DFT results

| Formula | Symmetry | System | Theory | Remark | Result | expt. |
|---|---|---|---|---|---|---|
| trigonal InGa2TeSe2 | P3m1 | - | HSE06+D3(BJ) | - | atomic volume 26.8 Å³/atom | - |
| monoclinic Ca2La2O2S3 | C2/m | - | DFT-r2SCAN | - | E_f -2.86 eV/atom | - |
| orthorhombic AuSnSb2 | Cmmm | at 1 GPa | DFT-HSE06 | - | lowest ω_opt(Γ) (< 0 if imaginary) 41.43 1/cm | - |
| monoclinic InScGe2O7 | C2 | - | DFT (LDA) | doubtful: it includes the strain energy of another functional's geometry | E_f -2.38 eV/atom | - |
| monoclinic ZnCdGa4O8 | C2/m | - | HISS | doubtful | hole conductivity effective mass (directional harmonic mean) 1.483 m_e | - |
| tetragonal NiCoS2 | P-4m2 | - | r2SCAN+rVV10 | not the ground state | lowest ω_opt(Γ) (< 0 if imaginary) 170.4 1/cm | - |
| tetragonal MgZn2Se3 | I-4m2 | -2% (001) biaxial strain | PET-OMat-S (machine-learned potential) | - | atomic volume 24.3 Å³/atom | - |
| hexagonal Nb4ZnGeC2 | P-6m2 | - | DFT (LDA) | doubtful: it includes the strain energy of another functional's geometry | E_f -0.51 eV/atom | - |
| monoclinic Cd3Hg2Se4Te | Cm | - | DFT-HSE06 | - | theoretical electronic band gap 0.58 eV | - |
| Zr3NbZn2 | P4/mmm | - | DFT-HSE06 | - | E_f -0.15 eV/atom | - |
| tetragonal Ti8Mo2NiPt | I4/mmm | - | r2SCAN+rVV10 | - | atomic volume 15.5 Å³/atom | - |
| cubic gadolinium hexaboride | Pm-3m | - | PET-OMat-S (machine-learned potential) | without LO-TO splitting | maximum zone-center phonon frequency (no LO-TO splitting) 1316 1/cm | highest zone-centre phonon = 1279 cm⁻¹ (A1g mode, Raman) |
| LiNbO3-type ZnGeO3 | R3c | - | BEEF-vdW | - | E_f -1.50 eV/atom | - |
| AuCu4InSn2 | Pmm2 | - | PET-OMAD-S (machine-learned potential) | - | E_f 0.03 eV/atom | - |
| cubic CoPdSi | F-43m | - | PET-OMat-S (machine-learned potential) | - | lowest ω_opt(Γ) (< 0 if imaginary) 229.1 1/cm | - |
| trigonal copper indium diselenide | P3m1 | - | optB88-vdW | - | atomic volume 25.4 Å³/atom | CuInSe2 (I-42d): volume = 24.24 Å³/atom (diffraction) |
| tetragonal manganese copper nitride | P-4m2 | lattice fixed to that of Mn3GaN | DFT-r2SCAN | - | N(E) within ~0.4 eV of EF 0.526 states/eV per atom; highest Γ-point phonon frequency of the simulation cell 574.1 1/cm; largest local magnetic moment (spin contribution) 3.412 μB | unstrained Mn3CuN (tetragonal, P4/mmm): ordered moment = 1.12 μB (for Mn, Mn III site, approximate) |
| rhombohedral Sn3NO4F3 | R3 | at 5 GPa | DFT-r2SCAN | doubtful: two programs disagree under PBEsol | theoretical Eg^dir 1.511 eV | - |
| KAu2SbSe4 | I-42m | - | DFT-PBEsol | - | E_f -0.21 eV/atom | - |
| orthorhombic FeNiSi8 | Cmmm | - | DFT-HSE06 | - | lowest ω_opt(Γ) (< 0 if imaginary) 62.74 1/cm | - |
| tetragonal ZnAg | I41/amd | - | DFT-r2SCAN | - | ρ0λ within the basal plane 8.997 10⁻¹⁶ Ω m²; ρ0λ along c 18.83 10⁻¹⁶ Ω m² | - |
| orthorhombic bismuth niobate | Cmc21 | - | SevenNet-0 (machine-learned potential) | - | lowest ω_opt(Γ) (< 0 if imaginary) -84.06 1/cm | - |
| orthorhombic MgGePAs | I212121 | lattice fixed to that of MgSnPAs | DFT-r2SCAN | - | average distance from each atom to its closest neighbor 2.513 angstrom; average nearest-neighbor distance at the 4-coordinate Ge site 2.477 angstrom | - |
| cubic Tl3VSe4 | I-43m | - | DFT-PBEsol | - | atomic volume 28.1 Å³/atom | - |
| L12 MnNi3 | Pm-3m | +1% uniaxial strain along [110] | rVV10+SOC | - | magnetic moment per atom 1.18 μB/atom | unstrained MnNi3 (Pm-3m): saturation moment per atom = 1.015 μB (ordered, annealed 3 weeks at 470 C, extrapolated to infinite field and 0 K, specific magnetization) |
| Rb2SBr4I2 | C2/m | - | DFT-r2SCAN | doubtful | hole conductivity effective mass (directional harmonic mean) 0.926 m_e | - |
| trigonal MoGeAs | P3212 | - | r2SCAN+rVV10 | - | atomic volume 15.6 Å³/atom | - |
| orthorhombic Cd2Be2S3Se | Amm2 | - | DFT-HSE06 | - | theoretical Eg^dir 2.516 eV | - |
| ScPt2Zn | I4/mmm | - | vdW-DF-cx | - | N(E) within ~0.2 eV of EF 0.287 states/eV per atom; mean carrier speed at the Fermi energy 7.436 10⁵ m/s | - |
| hexagonal La2PdAgGe2 | P-6m2 | - | vdW-DF-cx | - | N(E) within ~0.2 eV of EF 0.633 states/eV per atom | - |
| orthorhombic In3AlSbN3 | Pmm2 | - | DFT-PBEsol | - | atomic volume 17.8 Å³/atom | - |
| γ-TiCu | P4/nmm | -1.2% biaxial strain in the (100) plane | EAM (force field) | - | strain energy per atom 0.459 meV/atom; half-trace of the in-plane stress tensor (compression negative) -0.420 GPa | - |